Calculations on AlCu [P-6m2] (-2.25% uniaxial strain along [0001]) with PET-OMAD-S (machine-learned potential) yield an average volume per atom of 13.1 Å³/atom. Experimentally, unstrained AlCu (C2/m) has a volume of 14.03 Å³/atom (diffraction).

Calculations on Ni3Au2Cd3 [Pmmm] (+1.6% biaxial strain in the (001) plane) with DFT (PBE) yield a strain energy Es of 3.168 meV per atom and a direction-averaged in-plane stress σip (positive for tension) of 1.897 GPa.

Calculations on TaVO5 [Pm] (at 6 GPa) with GW (G0W0@PBE) yield a theoretical min. direct gap of 2.691 eV.

With DFT (PBEsol), we obtain for Zn2Sn3O8 [P63mc] an electron effective mass of 0.21 m₀.

With LAK, we obtain for BIn4P5 [Cm] (+1% biaxial strain in the (001) plane) a theoretical band gap Eg of 0.83 eV.

Calculations on rock-salt silver chloride with DFT (PBEsol) yield a hole effective mass (harmonic mean over directions) of 0.585 m₀.

With DFT (PBEsol), we obtain for B2 RuSc (at 2 GPa) an a of 3.156 angstrom, a theoretical density of 7.711 g/cc, a mean nearest-neighbor separation of 2.733 angstrom, a distance from ruthenium to the closest atom in its first coordination shell of 2.733 angstrom, a longest Ru–X distance (X = first-shell neighbor) of 2.733 angstrom and a volumetric change of -1.231 %. Experimentally, RuSc (B2, Pm-3m) at ambient pressure has a density of 7.4 g/cm³. Experimentally, RuSc (CsCl type, Pm-3m) at ambient pressure has a = 3.203 Å.

With r2SCAN meta-GGA, we obtain for α-quartz-type aluminum phosphate (at 5 GPa) an electron effective mass of 0.47 m₀.